Compound, Symmetry, System, Method, Remark, Result, lab value
MgZnSSe, Pm, -, HSE06, -, calculated largest energy gap near the Fermi level 3.140 eV; calculated occupied-unoccupied gap 3.140 eV, -
silver aluminum ditelluride (AgAlTe2), I-42d, "Pt dopant on an Ag site, substituted fraction x = 1/8", PBEsol, "doubtful: the moment doesn't fit the electron count, so bands are partly filled on this k-mesh", calculated largest energy gap near the Fermi level 0.651 eV; calculated occupied-unoccupied gap 0.000 eV, "undoped AgAlTe2 (chalcopyrite, I-42d): band gap 2.27 eV (300 K)"
lithium niobite (LiNbO2), -, "Ni dopant on a Nb site, substituted fraction x = 1/8", HSE06, -, calculated largest energy gap near the Fermi level 0.868 eV; calculated occupied-unoccupied gap 0.868 eV; total spin magnetic moment of the cell 3 μB; largest atomic spin magnetic moment 1.228 μB, -
CdZnSiGeAs4, I-4, "Bi dopant on a Ge site, substituted fraction x = 1/5", SCAN, -, calculated largest energy gap near the Fermi level 0.429 eV; calculated occupied-unoccupied gap 0.000 eV, -
MgCdZn5O7, R3m, "neutral missing O atom (site 2 of 7), 42-site supercell", PBEsol, -, calculated largest energy gap near the Fermi level 0.607 eV; calculated occupied-unoccupied gap 0.607 eV, -
In2TeS4, I4/m, "neutral S vacancy, 28-atom cell", HLE17, -, calculated largest energy gap near the Fermi level 1.540 eV; calculated occupied-unoccupied gap 1.540 eV, -
Ca2CrPO7, Cm, "neutral missing Ca atom, 33-site supercell", HSE06, -, calculated largest energy gap near the Fermi level 1.668 eV; calculated occupied-unoccupied gap 0.787 eV; total spin magnetic moment of the cell 1 μB; largest atomic spin magnetic moment 0.796 μB, -
TlBi2Cl7, P-1, "neutral missing Cl atom (site 5 of 7), 40-site supercell", PBEsol, -, calculated largest energy gap near the Fermi level 2.379 eV; calculated occupied-unoccupied gap 0.323 eV, -
BaHf2O5, C2/m, "P dopant on an O site (site 5 of 8), substituted fraction x = 1/30", DD-RSH-CAM, doubtful, calculated largest energy gap near the Fermi level 2.820 eV, -
tetragonal strontium titanium trioxide, I4/mcm, "Mn dopant on a Ti site, substituted fraction x = 1/8", r2SCAN, doubtful, calculated largest energy gap near the Fermi level 1.947 eV; calculated occupied-unoccupied gap 1.947 eV, "SrTiO3 (perovskite, I4/mcm): band gap 3.25 eV (single crystal, 8 K, time-gated photoluminescence)"
CsCaSbCl6, P312, "neutral Cl vacancy, 27-atom cell", HSE06, -, calculated largest energy gap near the Fermi level 2.023 eV; calculated occupied-unoccupied gap 2.023 eV; total spin magnetic moment of the cell 1 μB; largest atomic spin magnetic moment 0.409 μB, -
ditantalum pentoxide (Ta2O5), Cmmm, -, r2SCAN+rVV10, -, calculated largest energy gap near the Fermi level 2.684 eV; calculated occupied-unoccupied gap 2.684 eV, Ta2O5 (phase not stated): band gap 4.0 eV
Cu2GaAlO4, P-3m1, "Sn dopant on a Ga site, substituted fraction x = 1/4", vdW-DF, -, calculated largest energy gap near the Fermi level 0.454 eV; calculated occupied-unoccupied gap 0.000 eV, "undoped CuAl0.5Ga0.5O2 (alloy, R-3m): band gap 2.84 eV (optical absorption)"
Li2VF6, P42/mnm, "Zn substituting for Li, 1 in 8", PBE0, doubtful, calculated largest energy gap near the Fermi level 1.297 eV, -
alpha-cristobalite GeO2, P41212, -, HSE12, -, calculated largest energy gap near the Fermi level 5.973 eV; calculated occupied-unoccupied gap 5.973 eV, "GeO2 (rutile, P42/mnm): band gap 4.68 eV"
ordered CdS0.25Se0.75, P3m1, -, HSE06, -, calculated largest energy gap near the Fermi level 1.614 eV; calculated occupied-unoccupied gap 1.614 eV, -
CdZn3S3Se, Cm, "neutral antisite S on the Se sublattice, 32-site supercell", DD-RSH-CAM, -, calculated largest energy gap near the Fermi level 3.208 eV; calculated occupied-unoccupied gap 3.208 eV, -
Mo2Se3Te, R3m, "neutral Mo-on-Te antisite, 24-atom cell", HSE06, -, calculated largest energy gap near the Fermi level 0.478 eV; calculated occupied-unoccupied gap 0.478 eV; total spin magnetic moment of the cell 2 μB; largest atomic spin magnetic moment 2.063 μB, "Mo2Se3Te (alloy, P63/mmc): optical gap 1.42 eV (1 layer, photoluminescence peak)"
Cd4Zn2Se3Te3, P3m1, -, HSE06, -, calculated largest energy gap near the Fermi level 1.165 eV; calculated occupied-unoccupied gap 1.165 eV, -
Li2BF5, I4_1/amd, "neutral missing F atom (4-fold site), 32-site supercell", PBEsol0, -, calculated largest energy gap near the Fermi level 7.614 eV; calculated occupied-unoccupied gap 2.254 eV; total spin magnetic moment of the cell 1 μB; largest atomic spin magnetic moment 0.020 μB, -
ilmenite-type lithium metaniobate, R-3, "Sc dopant on a Nb site, substituted fraction x = 1/8", DD-RSH-CAM, -, calculated largest energy gap near the Fermi level 3.429 eV; calculated occupied-unoccupied gap 0.000 eV; total spin magnetic moment of the cell 2 μB; largest atomic spin magnetic moment 0.621 μB, "undoped LiNbO3 (trigonal, R3c): band gap 4.2 eV (single crystal)"
AsP5, -, "Sb substituting for P (site 2 of 5) in a sheet, 1 in 25", HSEsol, -, calculated largest energy gap near the Fermi level 1.387 eV; calculated occupied-unoccupied gap 1.387 eV, -
RbKCa2Sb2, P4mm, "Ba dopant on a Rb site, substituted fraction x = 1/4", r2SCAN0, doubtful, calculated largest energy gap near the Fermi level 2.348 eV; total spin magnetic moment of the cell 0.250 μB; largest atomic spin magnetic moment 0.010 μB, -
La2Zr2GeO9, C2/m, "P dopant on an O site (site 3 of 7), substituted fraction x = 1/18", GW (G₀W₀@r2SCAN), -, calculated largest energy gap near the Fermi level 1.880 eV; calculated occupied-unoccupied gap 1.880 eV, -
Pd3Zn2O8, C2/m, "neutral Zn-on-Pd antisite (site 1 of 2), 26-atom cell", mBEEF, -, calculated largest energy gap near the Fermi level 1.205 eV; calculated occupied-unoccupied gap 0.000 eV, -
Mg2TeCl2, R-3m, -, rVV10, -, calculated largest energy gap near the Fermi level 1.127 eV; calculated occupied-unoccupied gap 1.127 eV, -
K2FeC4O4, Fddd, "neutral native C interstitial, 44-site supercell", OFR2, -, calculated largest energy gap near the Fermi level 1.672 eV; calculated occupied-unoccupied gap 1.672 eV, -
CuSiO3, Pmma, "Cl substituting for O (2-fold site), 1 in 18", HSE06+D3(BJ), not the ground state, calculated largest energy gap near the Fermi level 2.993 eV; calculated occupied-unoccupied gap 0.057 eV; total spin magnetic moment of the cell 5 μB; largest atomic spin magnetic moment 0.756 μB, "undoped CuSiO3 (dehydrated dioptase, R-3): band gap 3.52 eV (powder, 300 K, UV-VIS reflectance)"
MgCd3SeTe3, Amm2, "neutral Se vacancy, 32-atom cell", HSE06, -, calculated largest energy gap near the Fermi level 1.837 eV; calculated occupied-unoccupied gap 1.837 eV, -
wurtz-stannite Ag2CdSiS4, -, -, TM, -, calculated largest energy gap near the Fermi level 1.192 eV; calculated occupied-unoccupied gap 1.192 eV, "band gap 2.56 eV (powder, diffuse reflectance)"
Sr2CuO2Cl, R-3m, "neutral missing O atom, 24-site supercell", N12-SX, -, calculated largest energy gap near the Fermi level 2.253 eV; calculated occupied-unoccupied gap 2.253 eV, -
K4RuN6O12, R-3, -, HSEsol, -, calculated largest energy gap near the Fermi level 4.032 eV; calculated occupied-unoccupied gap 4.032 eV, -